hexagonal FeScO3
functional: DFT-r2SCAN
formation energy: -2.8 eV atom⁻¹

TiNb2Al in I4/mmm
functional: DFT-r2SCAN
formation energy: -0.2 eV atom⁻¹

CdMn4Fe3O12 in Im-3, No. 204
functional: DFT-r2SCAN
formation energy: -1.7 eV atom⁻¹

MnSO4 in Cmcm
functional: r2SCAN+U+rVV10
formation energy: -1.8 eV atom⁻¹
measured: formation enthalpy = -1064 kJ/mol (298 K)

MgNi11H6 in P-3m1, No. 164
functional: DFT-PBE
formation energy: 0.0 eV atom⁻¹

CaRu2Si2 in I4/mmm, No. 139
functional: DFT-r2SCAN
formation energy: -0.8 eV atom⁻¹

CaF2·5H2O in P1, No. 1
functional: DFT-r2SCAN
formation energy: -1.5 eV atom⁻¹

CsCeTa2O7 in P4/mmm, No. 123
functional: DFT-r2SCAN
formation energy: -3.2 eV atom⁻¹

Cd3AsI3 in Cm
functional: r2SCAN+rVV10
formation energy: -0.5 eV atom⁻¹

Ra2AcSbO6 in R-3, No. 148
functional: DFT-r2SCAN
formation energy: -2.8 eV atom⁻¹

VO2F in Cc
functional: DFT-r2SCAN
formation energy: -2.6 eV atom⁻¹

MgZnO2 in R-3m
functional: DFT-HSE06
formation energy: -2.1 eV atom⁻¹

BiTeCl in Amm2, No. 38
functional: r2SCAN+D4
formation energy: -0.5 eV atom⁻¹
measured: BiTeCl (P63mc): formation enthalpy = -165 kJ/mol (give or take 0.023, at 298 K, from vapour pressures)

NaSb in P21/c
functional: DFT-PBE
formation energy: -0.3 eV atom⁻¹
measured: formation enthalpy = -66.11 kJ/mol (selected value of Hultgren et al.)

Sr2Lu2O5 in P21/m, No. 11
functional: DFT-r2SCAN
formation energy: -3.4 eV atom⁻¹

RbB2F7 in Cm
functional: r2SCAN0
formation energy: -3.2 eV atom⁻¹

MnZnSn2As4 in I-4, No. 82
functional: DFT-r2SCAN
formation energy: -0.2 eV atom⁻¹

Na3B3O4(OH)4 in Cc
functional: r2SCAN+rVV10
formation energy: -2.0 eV atom⁻¹

Co9In2Ga8 in I4/mmm
functional: DFT-r2SCAN
formation energy: -0.1 eV atom⁻¹

Ca2Ru4ZnGe3 in I4/mmm
functional: DFT-r2SCAN
formation energy: -0.4 eV atom⁻¹

Sr2CuFeO3Se in P4/nmm, No. 129
functional: DFT-r2SCAN
formation energy: -2.1 eV atom⁻¹

CdCoTe2 in Pmc21, No. 26
functional: r2SCAN+rVV10
formation energy: -0.2 eV atom⁻¹

RbTlO2 in R-3m, No. 166
functional: DFT-PBE
formation energy: -0.9 eV atom⁻¹

KLa2I5 in I4/mcm, No. 140
functional: HSE06+D3
formation energy: -1.6 eV atom⁻¹